STi (P-6m2)
functional: rev-vdW-DF2
D(E) averaged from about 0.4 eV below to about 0.4 eV above EF: 0.351 states/eV per atom

HNaPRb (P3m1)
functional: DFT-PBEsol
formation enthalpy: -0.3 eV per atom

GaNi4Ta (F-43m)
functional: PBEsol+DMFT
calculated Eg: 0.0 eV

AuCu3-type Tl3Y (Pm-3m)
functional: optB88-vdW
volume: 27 Å3/atom
expt.: volume = 25.71 Å³/atom (diffraction)

K2SrGeCl6 (R3)
functional: hybrid DFT (HSE06)
remark: doubtful: it includes the strain energy of another functional's geometry
formation enthalpy: -1.9 eV per atom

PdSeTe (P3m1)
functional: DFT (r2SCAN)
unit-cell parameter a: 3.924 Å
unit-cell parameter c: 5.063 Å
crystallographic density Dx: 7.699 g/cm³
average nearest-neighbor distance: 2.618 Å
minimum nearest-neighbour distance for Pd: 2.595 Å

MoS2SnTe2 (C2)
functional: DFT (r2SCAN)
remark: doubtful
electron effective mass m*: 0.56 mₑ

AlGa3N3Sb (R3m)
functional: PET-OMat-S (machine-learned potential)
bulk elastic modulus: 108 GPa